Simulation summary

Within RPBE, the β-Si3N4 (0001) surface (5.9 Å thin film) is found to have an electron affinity of 3.59 eV. In the lab, Si3N4 (amorphous) shows an electron affinity of 2 eV.
Within r2SCAN meta-GGA, orthorhombic Hf2ZrTiO8 [C222, No. 21] is found to have a computed widest gap near the Fermi level of 3.460 eV and a computed gap between filled and empty levels of 3.460 eV.
Within revPBE, the (010) surface of NbW2Mo [Cmm2] (6.7 Å film) is found to have a work function of 4.58 eV.
A neutral vanadium monovacancy in orthorhombic VNbO4 [Pmma, No. 51] (24-atom cell, μ_i = μ_i(pure element)) was studied in r2SCAN meta-GGA (remark: doubtful: it includes the strain energy of another functional's geometry), where its formation energy equals 2.70 eV.
Within PBE+D3(BJ), tetragonal Sr2SnBiP2 [P4mm, No. 99] is found to have a density of states within about 0.4 eV of the Fermi level of 0.268 states/eV per atom.
Within HSE06@PBE, the tetragonal BaSrCl4 (101) surface [P4/mmm, No. 123] (12.3 Å thin film) is found to have an ionization potential of 8.12 eV.
Ga5P2As3 [Imm2] was studied in PBEsol+D3(BJ), where its mean electron effective mass equals 0.06 electron masses.
The (11-20) surface of Si2CGe [R3m] (5.2 Å film) was studied in WC, where its work function equals 4.77 eV.
Within PET-OMAD-S+D3(BJ) (machine-learned potential), a two-dimensional structure of monoclinic In4Se3S [C2/m, No. 12] (2-layer slab) is found to have a cleavage energy of 0.52 J/m².
A (110)-oriented film of MgO (thickness of about 7 Å, with substitution of the outermost Mg by Zn) was studied in DFT (PBEsol), where its electron affinity equals 4.78 eV.
the orthorhombic ZrPtSi (001) surface [Pnma, No. 62] (3.8 Å thin film) was studied in r2SCAN meta-GGA (remark: doubtful: it includes the strain energy of another functional's geometry), where its surface energy equals 2.18 J/m².
A neutral native tin interstitial in orthorhombic Hf2ZrSnO8 [Fmm2, No. 42] (24-atom cell, μ_i = μ_i(pure element)) was studied in DFT (PBEsol) (remark: doubtful: it relaxed to a cell whose proportions differ from the given one's by over 8%), where its formation energy equals 8.81 eV.
cubic GeC2N4 [Pn-3m, No. 224] was studied in DFT (PBE), where its mean electronic relative permittivity equals 2.444, its long-wavelength refractive index (mean over directions) equals 1.563 and its birefringence (extraordinary less ordinary index) equals 0.000.
A gallium-for-cadmium substitution in tetragonal SnCdSe2 [P4/mmm, No. 123] (substituted fraction x = 1/8) was studied in DFT-LDA, where its density of states within about 0.4 eV of the Fermi level equals 0.197 states/eV per atom.
Within DFT (PBEsol), the orthorhombic ZrNb3 (100) surface [Cmmm, No. 65] (11.5 Å thin film) is found to have a work function of 3.56 eV.
Within PET-OMAD-S (machine-learned potential), monoclinic In3Al2GaSb6 [C2, No. 5] is found to have a bulk modulus of 45 GPa.
Within DFT (PBEsol), the trigonal Sr2PH (11-20) surface [P3m1, No. 156] (4.4 Å thin film) is found to have an electron affinity of 1.78 eV.
the NaCl-type InP (110) surface (9.7 Å thin film) was studied in rSCAN (remark: doubtful: it includes the strain energy of another functional's geometry), where its surface energy equals 0.72 J/m². In the lab, InP (F-43m) shows a surface energy of 0.86 J/m² (single crystal, (110) face, indentation bend fracture).
Within DFT (PBEsol), a substitutional indium impurity in trigonal Ge [P-3m1, No. 164] (-2% (0001) epitaxial strain, dopant fraction 1/36) is found to have a computed gap between filled and empty levels of 0.000 eV.
Within HSE06@PBE, monoclinic Tl2SrPbI6 [C2/m, No. 12] is found to have a computed band gap of 3.10 eV.
A two-dimensional structure of alpha-GeSe (3-layer slab) was studied in HSE06@PBE, where its electron affinity equals 3.43 eV. Experiment gives GeSe (Pnma) an electron affinity of 4.27 eV (ionisation energy less the band gap).
Within HSE06@PBE, a two-dimensional structure of CdI2-type GeI2 (3-layer slab) is found to have an electron affinity of 3.44 eV.
the tetragonal MgZnO2 (110) surface [P4/mmm, No. 123] (8.4 Å thin film) was studied in DFT (PBEsol), where its surface energy equals 1.08 J/m².
the w-InN (10-10) surface (6.1 Å thin film) was studied in r2SCAN+rVV10 (remark: doubtful: it includes the strain energy of another functional's geometry), where its surface energy equals 1.54 J/m².
Within GW (G0W0@PBE), trigonal CsRbZrF6 [P3m1, No. 156] is found to have a computed band gap of 10.90 eV.
A zirconium-for-yttrium substitution (4-fold site) in trigonal LaY2LuO6 [P3m1, No. 156] (substituted fraction x = 1/6) was studied in DFT (PBE), where its largest spin moment on one atom equals 0.275 μB.
The (11-20) surface of RbSbF6 [R-3] (3.9 Å film) was studied in r2SCAN meta-GGA, where its mean distance to the nearest neighbour equals 2.002 Å, its distance between the film's outermost nuclei equals 2.648 Å and its shortest distance between two atoms equals 1.890 Å.
Within MACE-MPA-0 (machine-learned potential), orthorhombic Ca4CdO5 [Immm, No. 71] is found to have an elastic Debye temperature of 544.9 K.
Ta substituting for Nb in NbWAl10 [P312] (1 in 4) was studied in DFT (PBE), where its substitution energy equals 0.29 eV.
Within DFT (PBE), an oxygen-for-nitrogen substitution in rhombohedral ScHfCN [R3m, No. 160] (x_O = 14.3%) is found to have a lattice constant a of 3.251 Å, a lattice constant c of 15.94 Å, a mean distance from the doped site to its 6 nearest neighbours of 2.347 Å and a change in volume per atom of 0.037 %.
The (001) surface of TaB [Fm-3m] (9.2 Å film) was studied in DFT (PBE), where its mean distance to the nearest neighbour equals 2.250 Å, its distance between the film's outermost nuclei equals 7.189 Å and its shortest distance between two atoms equals 2.209 Å.
A zirconium-for-lutetium substitution (site 2 of 2) in tetragonal Lu2NbVO8 [I-4, No. 82] (substituted fraction x = 1/4) was studied in DFT (PBEsol), where its lattice constant c equals 10.73 Å, its mean distance from the doped site to its 8 nearest neighbours equals 2.215 Å and its change in volume per atom equals -2.329 %.